Calculated properties

tetragonal yttrium tin silicide Y5SnSi2 [I4/mcm], neutral Si vacancy, 32-atom cell, from the pure elements by optPBE-vdW (remark: doubtful: it includes the strain energy of another functional's geometry) → formation energy 2.70 eV
Ga5Al3As8 [P1], neutral Li interstitial, 32-atom cell, from the pure elements by PET-OMat-S (machine-learned potential) → formation energy -0.24 eV
tetragonal Fe2Ir2Mn2AlGa [P-4m2] by DFT (LDA) (remark: doubtful) → magnetocrystalline anisotropy (positive for an easy axis) 0.004 meV/atom, magnetocrystalline anisotropy per volume (positive for an easy axis) 0.057 MJ/m³, orbital moment of the most magnetic element -0.038 μB, energy of mixing from FeIrMnGa and FeIrMnAl in the F-43m structure -1.520 meV/atom
monoclinic Ni-Ag-Zn compound NiAgZn4 [C2/m], (100) surface, 4.3 Å film by r2SCAN+rVV10 → work function 3.86 eV
tetragonal Sc4CBi2 [I4/mmm] by r2SCAN+rVV10+SOC → density of states within about 0.4 eV of the Fermi level 0.722 states/eV per atom
KOsOCl4, atomically thin sheet by DFT (r2SCAN) → density of states within about 0.4 eV of the Fermi level 0.471 states/eV per atom, spin polarisation near the Fermi level -42.36 %, largest spin moment on one atom 0.302 μB
tetragonal BeGeN2 [I-42d], (110) surface, 5.9 Å film by hybrid DFT (HSE06) → computed band gap 3.44 eV [measured: bulk BeGeN2 (Pmc21): band gap = 4.9 eV (powder, diffuse reflectance)]
cubic potassium strontium rhodium hydride KSrRhH6 [F-43m], Ru replacing Rh, 1 in 8 by SevenNet-l3i5 (machine-learned potential) → substitution energy 0.36 eV
Mg3V2O8 [Cmce], W substituting for Mg (site 1 of 2), 1 in 6 by r2SCAN+rVV10 (remark: doubtful: differences from other cells or methods may come from unequal k-meshes, smearings or other settings) → largest spin moment on one atom 0.964 μB
cubic CaSiO3 perovskite [Pm-3m], Lu substituting for Ca, 1 in 8 by r2SCAN+D3(BJ) → substitution energy 2.98 eV
monoclinic WMo3Se4Te4 [Cm] by r2SCAN+D3(BJ)-ATM → formation energy -0.46 eV per atom
triclinic Ni6Au2Sn4BiSb [P1] by DFT (LDA) (remark: doubtful: it includes the strain energy of another functional's geometry) → formation energy -0.04 eV per atom
γ2-Mn5Al8 [R3m], Na substituting for Mn (next to 3 Al and 9 Mn), 1 in 10 by hybrid DFT (HSE06) (remark: doubtful) → net spin moment of the cell 32.63 μB
triclinic barium silver fluoride BaAgF5 [P-1], (010) surface, 13.5 Å film by AM05 → ionization potential 7.54 eV
monoclinic Sr3CoC3P2N [Pm] by DFT-PBEsol → hole mass (harmonic mean over directions) 0.678 m_e, energy of mixing from Sr3CoC3N3 and Sr3CoC3P3 in the P63/m structure 10.32 meV/atom
tetragonal Rh-Pd compound RhPd5 [P4/mmm] by DFT-PBEsol → volume 14.4 Å³ per atom
tetragonal magnesium gallium tin nitride MgGa2SnN4 [I-42m], Pb replacing Sn, 1 in 4 by DFT-PBEsol → substitution energy 1.95 eV
monoclinic Li4Si2TeSe4S [Cm] by AK13 → mean electronic relative permittivity 4.308, long-wavelength refractive index (mean over directions) 2.075
Th2Fe17H3 [R-3m], Ta substituting for Th, 1 in 4 by DFT (r2SCAN) (remark: doubtful: it includes the strain energy of another functional's geometry) → substitution energy 4.42 eV
tetragonal Co-Pt-Ni compound Co2PtNi [P4/mmm], neutral Pt vacancy, 32-atom cell by DFT (r2SCAN) → mean outward shift of the defect site's first shell of neighbours -0.069 Å, largest shift of a host atom 0.073 Å
trigonal Cd4Zn4SSe7 [P3m1], neutral interstitial F atom, 48-atom cell, from the pure elements by r2SCAN+D3(BJ)-ATM → formation energy -1.86 eV
rhombohedral titanium tantalum carbide Ti5Ta3C4 [R3m], Sc replacing Ti (site 1 of 3), 1 in 20 by r2SCAN+SOC (remark: doubtful) → substitution energy 0.40 eV
rhombohedral La8P3Se5 [R-3m], neutral Se vacancy (site 3 of 3), 32-atom cell by DFT (r2SCAN) → density of states within about 0.4 eV of the Fermi level 0.492 states/eV per atom
orthorhombic Mn-Co-Pt compound Mn6Co5Pt [Immm], neutral Co vacancy (site 2 of 3), 24-atom cell, from the pure elements by PET-OMat-S (machine-learned potential) → formation energy 1.63 eV